KAuF4 (I4/mcm): calculated and measured properties

Lattice constant a. Calculations give 6.218 Å with DFT-PBE, 6.028 Å with DFT-PBEsol and 6.131 Å with DFT-HSE06. Measurements give 5.99 Å (KBrF4 type, X-ray powder diffraction).

Lattice constant c. Calculations give 11.35 Å with DFT-PBEsol, 11.45 Å with DFT-HSE06 and 11.5 Å with DFT-PBE. Experiment gives 11.38 Å (KBrF4 type, X-ray powder diffraction).

Density. Calculations give 4.642 g/cm³ with DFT-PBE, 4.817 g/cm³ with DFT-HSE06, 5.25 g/cm³ with r²SCAN+rVV10, 5.028 g/cm³ with DFT-PBEsol and 5.07 g/cm³ with DFT-r2SCAN. Measurements give 5.07 g/cm³ (KBrF4 type, powder, X-ray density).

Volume. Calculations give 18.6 Å³/atom with SevenNet-0 (machine-learned potential), 16.95 Å³/atom with PET-MAD-S 1.6 (machine-learned potential), 18.41 Å³/atom with SevenNet-l3i5 (machine-learned potential), 17.03 Å³/atom with DFT-r2SCAN, 15.25 Å³/atom with DFT (LDA), 17.18 Å³/atom with DFT-PBEsol, 16.46 Å³/atom with r²SCAN+rVV10, 17.93 Å³/atom with DFT-HSE06, 17.22 Å³/atom with optB88-vdW, 17.24 Å³/atom with PET-OMAD-S (machine-learned potential), 18.6 Å³/atom with DFT-PBE and 17.86 Å³/atom with PBE+D3(BJ). In the lab it is 17.01 Å³/atom (diffraction).